DFT results

LDA gives As₂CaCoNi (space group I-4m2, no. 119) (-2% biaxial strain in the (110) plane) an electronic density of states near the Fermi level (within about 0.2 eV) of 0.838 states/eV per atom, a spin polarization near the Fermi level of -14.25 % and a maximum spin magnetic moment on a single atom of 0.290 Bohr magnetons.

MACE-MPA-0+D3(BJ) (machine-learned potential) predicts that GeSiN2 (space group R3m) (-2% biaxial strain in the (0001) plane) has an energy relative to the unstrained structure of 10.29 meV/atom and a mean biaxial stress (tension positive) of -6.322 GPa.

PBE predicts that BiNbTe₂ (space group P-3m1, no. 164) has an electronic density of states near the Fermi level (within about 0.2 eV) of 0.928 states/eV per atom and a mean Fermi speed of 3.474 10⁵ m/s.

HSE06 predicts that HfSe₈Ti₂Zr (space group Pm, no. 6) (remark: doubtful: the step to a band edge, which was taken from another method's bands, may not hold here) has a calculated minimum direct band gap of 1.150 eV.

MACE-MPA-0 (machine-learned potential) predicts that M'-yttrium orthotantalate (space group P2/c, no. 13) (+1.5% biaxial strain in the (100) plane) has an atomic volume of 13.0 Å3/atom. In experiments on unstrained YTaO4 (P2/c), the volume is 12.22 Å³/atom (diffraction).

PBE gives C₂GeO₆ (space group C2, no. 5) an atomic volume of 9.3 Å3/atom.

PET-OMAD-S (machine-learned potential) gives AgMo₂Pt (space group Pmm2, no. 25) (-1% uniaxial strain along [001]) an energy relative to the unstrained structure of 1.516 meV/atom and a uniaxial normal stress (compression negative) of -3.177 GPa.

PBE gives Fe3Co2Ni (space group Cmmm) (+3% biaxial strain in the (001) plane) a length of lattice vector a of 4.012 Å, a b-axis length of 12.05 Å, a unit-cell parameter c of 2.865 Å, a volumetric mass density of 8.251 g cm⁻³, a mean NN distance of 2.458 Å and a min. Ni–1NN distance of 2.465 Å.

PBEsol predicts that AlInPSb (space group Pmm2, no. 25) (+2.4% uniaxial strain along [001]) has a length of lattice vector a of 4.173 Å, a b-axis length of 4.240 Å, a unit-cell parameter c of 6.148 Å, a volumetric mass density of 4.497 g cm⁻³, a mean NN distance of 2.528 Å and a min. Al–1NN distance of 2.441 Å.

r²SCAN gives Al₂Ga₂N₃Sb (space group Pm, no. 6) (-0.75% biaxial strain in the (001) plane) an atomic volume of 14.7 Å3/atom.

PBE predicts that VSiC2 (space group P3m1) (remark: without LO-TO splitting) has a top zone-centre optical mode of 787 cm^-1.

PW91 predicts that Zn2InAl3O8 (space group Cm) has a conduction-band effective mass of 0.29 mₑ.

PBEsol predicts that barium titanium oxide (BaTiO₃) (space group Pm-3m, no. 221) (on the lattice of PbTiO3) has a conduction-band effective mass of 0.55 mₑ. Experimentally, BaTiO3 (P4mm) has an electron mass of 6.5 m_e (n-type).

r2SCAN+D3(BJ) gives InGaSe2 (space group R3m) an atomic volume of 26.8 Å3/atom.

GW (G0W0 from PBEsol) gives Ga₄InN₆Y (space group Cm, no. 8) a calculated minimum direct band gap of 2.179 eV.

PBE predicts that a two-dimensional crystal of S₃SeW₂ (remark: doubtful) has an ionization potential (IP) of 5.29 eV.

PBEsol predicts that siderite (ferrous carbonate) (-1% biaxial strain in the (11-20) plane) has a relative change in the (11-20) interplanar spacing of 0.950 %.

LDA predicts that ZnSiN2 (space group P3m1) has a lowest optical phonon frequency at Γ (imaginary shown as negative) of 169.6 cm^-1.

PBE+D3(BJ) predicts that Ag₃BrF₅Li₃ (space group P3m1, no. 156) has an electronic density of states near the Fermi level (within about 0.4 eV) of 0.080 states/eV per atom.

SevenNet-0 (machine-learned potential) gives Ge₂O₃Sn (space group I4/mmm, no. 139) a formation energy from the elements of -0.91 eV atom⁻¹.

PBEsol predicts that InO₃Sc (space group R3c, no. 161) has a lowest optical phonon frequency at Γ (imaginary shown as negative) of 140.8 cm^-1 and a mean high-frequency relative permittivity of 4.800.

PET-OMat-S (machine-learned potential) predicts that Al₃As₂P (space group Imm2, no. 44) has an atomic volume of 22.6 Å3/atom.

PBEsol predicts that CdMgS₄Zn₂ (space group Amm2, no. 38) has a formation energy from the elements of -0.90 eV atom⁻¹.

PBEsol gives Ge₃Si₂ (space group R3m, no. 160) (+3% biaxial strain in the (100) plane) a mean biaxial stress (tension positive) of 4.619 GPa.

PBE predicts that Cr₂O₆RbY (space group P4/mmm, no. 123) (-2.4% uniaxial strain along [100]) has a calculated VBM–CBM gap of 0.00 eV.

PBEsol predicts that trisodium trithioarsenite (Na₃AsS₃) (space group R3c, no. 161) has a hole conductivity effective mass (directional harmonic mean) of 1.222 mₑ.

PBE predicts that Sn2Sb2Se5 (space group Cm) (-3% uniaxial strain along [100], other dimensions held) has an energy relative to the unstrained structure of 5.328 meV/atom and a uniaxial normal stress (compression negative) of -1.921 GPa.

SCAN gives LaLi₃ (space group Pm-3m, no. 221) an atomic volume of 27.8 Å3/atom.

SevenNet-0 (machine-learned potential) predicts that B20 rhodium monogermanide (space group P2₁3, no. 198) has an atomic volume of 15.1 Å3/atom. In experiments on RhGe (Pnma), the volume is 15.01 Å³/atom (diffraction).

r²SCAN predicts that KNbO₆SrTa (space group F-43m, no. 216) (on the lattice of KSrNbBiO6) has an electronic density of states near the Fermi level (within about 0.2 eV) of 0.212 states/eV per atom.

PET-OMat-S (machine-learned potential) predicts that AsIn₂P (space group R-3m, no. 166) has an arithmetic mean of the Voigt and Reuss shear moduli of 27.82 GPa, a Hill Young's modulus E_H of 72.23 GPa, a C11 of 96.59 GPa, a C12 of 37.56 GPa, a C13 of 45.17 GPa and a C33 of 87.62 GPa.

HSE06@PBE gives a sheet of ZrPtSe4 an ionization potential (IP) of 5.29 eV.